* CdSbBO₅ (C2/c, no. 15): r²SCAN cell volume per atom 10.7 A^3/atom
* Li₂MgO₂ (I2₁2₁2₁, no. 24): r²SCAN net spin moment 0.00 μ_B/atom
* hydrogen dissolved in Cu alloyed with 8 ppm Sc at 160 °C: VASP (PBEsol) migration energy barrier 0.410 eV, binding energy to the trapping centre 0.0670 eV, apparent diffusivity (log10 of the value in m²/s) -11.09, log₁₀ of the gas permeability in mol/(m·s·Pa^(1/2)) -14.62
* LiAl(CO3)2 (R-3): r²SCAN ⟨γ⟩_Wulff 0.60 J/m2, largest {hkl} Wulff area fraction 51 %, Wulff shape flatness 2.02, equilibrium crystal shape (ECS) elongation 1, sphericity of the Wulff shape 0.84, formation energy at a particle size of 5 nm -2.050 eV atom⁻¹
* C-doped Al₁₄Ga₃₁In₃N₄₈ under −0.95% strain: our DFT code (r²SCAN, Freysoldt) energy depth of the (+/−) defect level -0.0980 eV, U_eff 0.271 eV, optical ionization energy 1.03 eV
* NiSi2 on Si, type A, Pt first, 1/3 Sb in plane 0, doped to 3 × 10²⁰ cm⁻³: our DFT code (PBE) interfacial work of separation 2.15 J/m2, depth of E_F in the slab's own bands 0.00 eV, log₁₀(n-type contact resistivity ρ_c) -9.26 Ω cm², log₁₀(p-type contact resistivity ρ_c) -8.69 Ω cm²
* Er₂Ru₂Pb (Cmmm, no. 65): r²SCAN (remark: 4f moments left out; the magnetic order is undecided) net spin moment 0.00 μ_B/atom
* ZnAl2O4 spinel (Fd-3m): PBEsol crystallographic density D_x 4.60 g/cm^3 [experiment: density 4.62 g/cm³ (gahnite, 298 K)]
* cotunnite-type SrH2 (Pnma), element: H, temperature: 600, vacancies: 2: PET-MAD, by classical dynamics log10 H self-diffusivity (or upper limit) in MD simulations with a universal machine-learned force field at T = 600 K and 2% H-site vacancy concentration -6.01 cm²/s, log₁₀ σ_H (ionic, 600 K, 2% of H sites vacant, universal-potential MD, value or upper limit) -0.83 S/cm, activation energy of hydrogen self-diffusion with 2% vacancies on the hydrogen sublattice from molecular dynamics with a universal machine-learning interatomic potential 0.27 eV
* NV⁻ in 3C-SiC with back Sn+Sn+Sn at (+0.1, +0.1, −1)% strain: PBE spin-spin tensor axial zero-field splitting 1467 MHz
* LaMgSn (Pnma, no. 62): r²SCAN largest site-resolved magnetic moment 0.29 Bohr magnetons, net magnetization 0.11 T, modulus of the electron spin polarization P(E_F) 29 %, energy change from FM to the most stable non-FM ordering 33 meV per magnetic atom
* Pb₅Sn₄Te₁₀ (C2/m, no. 12), (10-1) face: r²SCAN surface formation energy 0.27 J/m2
* CuGaO₂:Mg (N_Mg = 10^20.2 cm⁻³, T_growth = 1100 °C, anion share = 0.6, Cu share = 1): our DFT code (r²SCAN) (remark: in holes, at the solubility limit) log10 of the doping limit in cm⁻³ 21.50
* GaSb, doped with 10^19.6 cm⁻³ Zn, grown at 600 °C with anion share 0.5: HSE (33% exact exchange) with PBEsol spin-orbit shift acceptor level measured from the valence-band edge 0.0106 eV
* Ce2BCN (Cmcm): r²SCAN+rVV10 ΔE_f -1.00 eV atom⁻¹
* PbAl2O4 (Ama2): r²SCAN electron effective mass m* 1.03 m_0
* ZIF(Be) with H at each of ligand sites 2, 4 and 5: our DFT code (PBE-D4) mass per unit volume 0.767 g/cm^3, maximum diameter of a sphere that can be included 11.1 angstrom
* GaVO₄ (Cmcm, no. 63): r²SCAN+rVV10 cell volume per atom 11.3 A^3/atom
* Hf₂Ge₃Se (Cmcm, no. 63): r²SCAN+rVV10 ΔE_f -0.80 eV atom⁻¹
* CsLi3Pt6 (P-31m): r²SCAN net spin moment 0.00 μ_B/atom
* CuScO2, doped with 10^16 cm⁻³ Ca, grown at 1100 °C with anion share 1 and copper share 0.5: VASP (PBEsol) acceptor level measured from the valence-band edge 0.256 eV
* Si4BC4P (P3m1), (01-11) surface: r²SCAN (remark: may be polar) surface formation energy 3.05 J/m2
* L21 LaAg₂In: PBE net spin moment 0.00 μ_B/atom
* Lu₂Co (I4/mcm, no. 140): r²SCAN cell volume per atom 21.5 A^3/atom
* W₄TcP₅ (Amm2, no. 38): PBEsol crystallographic density D_x 11.61 g/cm^3, density of states at the Fermi level 0.48 per eV per atom
* GeO₂ with 10^15 aluminum dopant atoms per cubic centimetre, synthesized at 1050 °C with the anion share set to 1: our DFT code (r²SCAN) (remark: an upper limit) log₁₀ of the charge carried by compensating defects in e per cm³ 12
* ZnTe–40% CdTe solid solution with 10^17.25 cm⁻³ Li doping, grown at 620 °C (anion share 1): our DFT code (r²SCAN) log10 of the hole concentration in cm⁻³ 18.31, acceptor level measured from the valence-band edge 0.0467 eV, log₁₀ of the charge carried by compensating defects in e per cm³ 12.51, supersaturation expressed as a chemical potential difference -0.825 eV
* CsLi4Pb2Cl13 (P1): r²SCAN+rVV10 net spin moment 0.00 μ_B/atom
* C impurity in Al₆Ga₃₀N₃₆: VASP (PBE+U) transition level referenced to the VBM 1.004 eV, temperature of the DLTS peak maximum 462 K, emission energy 2.22 eV, radiative capture coefficient C_n 0.438 10⁻¹³ cm³/s
* LiBa2NpO6 (Fm-3m): r²SCAN+rVV10 net spin moment 0.00 μ_B/atom
* ScOI (P4/nmm), (001) surface: r²SCAN+D4 ionization potential (IP) 6.08 eV
* MgAl₂S₄ (Pc, no. 7): PBEsol cell volume per atom 21.7 A^3/atom [experiment: MgAl2S4 (Pnma): volume 19.10 Å³/atom (diffraction)]